First-principles data

According to MACE-MPA-0 (machine-learned potential), TiCo2Ag [P4/mmm] has a Voigt–Reuss–Hill shear modulus of 75.33 GPa, a Young's modulus E in the Hill approximation of 197.2 GPa, a second-order elastic constant C11 of 251.1 GPa, a second-order elastic constant C12 of 89.75 GPa, a second-order elastic constant C13 of 161.2 GPa and a second-order elastic constant C33 of 237.7 GPa.
According to PET-OMAD-S (machine-learned potential), L12 Pd3Au [Pm-3m] has a Voigt–Reuss–Hill shear modulus of 39.98 GPa, a Young's modulus E in the Hill approximation of 111.4 GPa, a second-order elastic constant C11 of 201.1 GPa, a second-order elastic constant C12 of 158.9 GPa, a second-order elastic constant C44 of 61.25 GPa and a ν_H of 0.393.
At the MACE-MPA-0 (machine-learned potential) level, K3Cl2I [P-6m2] shows a Voigt–Reuss–Hill shear modulus of 7.82 GPa, a Young's modulus E in the Hill approximation of 20.28 GPa, a second-order elastic constant C11 of 26.43 GPa, a second-order elastic constant C12 of 13.96 GPa, a second-order elastic constant C13 of 8.05 GPa and a second-order elastic constant C33 of 36.54 GPa.
At the r2SCAN meta-GGA level, rock-salt PbSe shows a Voigt–Reuss–Hill shear modulus of 29.58 GPa, a Young's modulus E in the Hill approximation of 74.53 GPa, a second-order elastic constant C11 of 128.4 GPa, a second-order elastic constant C12 of 13.41 GPa and a second-order elastic constant C44 of 18.30 GPa. When it is measured, the shear modulus is 25.4 GPa, the Young's modulus is 65.2 GPa (300 K, from measured sound speeds, ultrasonic pulse-echo), the C11 is 117.8 GPa (cubic, single crystal, 298 K), the C12 is 19.3 GPa (300 K) and the C44 is 15.53 GPa (cubic, single crystal, 298 K).
At the PET-OMat-S+D3(BJ) (machine-learned potential) level, TlGaSeTe [P-6m2] shows a Voigt–Reuss–Hill shear modulus of 15.43 GPa, a Young's modulus E in the Hill approximation of 38.96 GPa, a second-order elastic constant C11 of 58.61 GPa, a second-order elastic constant C12 of 19.57 GPa, a second-order elastic constant C13 of 11.75 GPa and a second-order elastic constant C33 of 46.26 GPa.
According to PET-MAD-S 1.6 (machine-learned potential), LaPdAl3 [I4mm] has a Voigt–Reuss–Hill shear modulus of 36.50 GPa, a Young's modulus E in the Hill approximation of 94.50 GPa, a second-order elastic constant C11 of 125.5 GPa, a second-order elastic constant C12 of 34.40 GPa, a second-order elastic constant C13 of 64.20 GPa and a second-order elastic constant C33 of 117.1 GPa.
At the MACE-MPA-0 (machine-learned potential) level, Sr2ScNbO6 [P4/mmm] shows a Voigt–Reuss–Hill shear modulus of 84.19 GPa, a Young's modulus E in the Hill approximation of 212.1 GPa, a second-order elastic constant C11 of 305.9 GPa, a second-order elastic constant C12 of 74.45 GPa, a second-order elastic constant C13 of 74.51 GPa and a second-order elastic constant C33 of 268.0 GPa.
At the GFN1-xTB (tight binding) level, rock-salt TiN [Fm-3m] shows a Voigt–Reuss–Hill shear modulus of 101.3 GPa, a Young's modulus E in the Hill approximation of 265.7 GPa, a second-order elastic constant C11 of 369.2 GPa, a second-order elastic constant C12 of 167.2 GPa, a second-order elastic constant C44 of 101.5 GPa and a ν_H of 0.311. Measurements on TiN (Fm-3m) find a shear modulus of 173 GPa (Brillouin scattering), a Young's modulus of 350 GPa, a C11 of 625 GPa (cubic), a C12 of 165 GPa (cubic), a C44 of 170 GPa (cubic) and a Poisson's ratio of 0.25.
According to MACE-MPA-0 (machine-learned potential), YAlO3 [R32] has a Voigt–Reuss–Hill shear modulus of 51.21 GPa, a Young's modulus E in the Hill approximation of 139.9 GPa, a second-order elastic constant C11 of 241.0 GPa, a second-order elastic constant C12 of 179.5 GPa, a second-order elastic constant C13 of 115.2 GPa and a second-order elastic constant C33 of 263.9 GPa.
At the r2SCAN meta-GGA level, InBAs2 [P-4m2] shows a Voigt–Reuss–Hill shear modulus of 48.97 GPa, a Young's modulus E in the Hill approximation of 122.8 GPa, a second-order elastic constant C11 of 151.3 GPa, a second-order elastic constant C12 of 30.27 GPa, a second-order elastic constant C13 of 56.58 GPa and a second-order elastic constant C33 of 165.9 GPa.
At the PET-OMat-S (machine-learned potential) level, TiPtSi4 [R-3m] shows a Voigt–Reuss–Hill shear modulus of 48.49 GPa, a Young's modulus E in the Hill approximation of 128.3 GPa, a second-order elastic constant C11 of 164.3 GPa, a second-order elastic constant C12 of 94.92 GPa, a second-order elastic constant C13 of 84.09 GPa and a second-order elastic constant C33 of 247.7 GPa.
According to PET-OMAD-S (machine-learned potential), ordered W0.5Mo0.5O3 [Fm-3m] has a Voigt–Reuss–Hill shear modulus of 118.9 GPa, a Young's modulus E in the Hill approximation of 303.0 GPa, a second-order elastic constant C11 of 580.5 GPa, a second-order elastic constant C12 of 44.99 GPa, a second-order elastic constant C44 of 64.16 GPa and a ν_H of 0.274.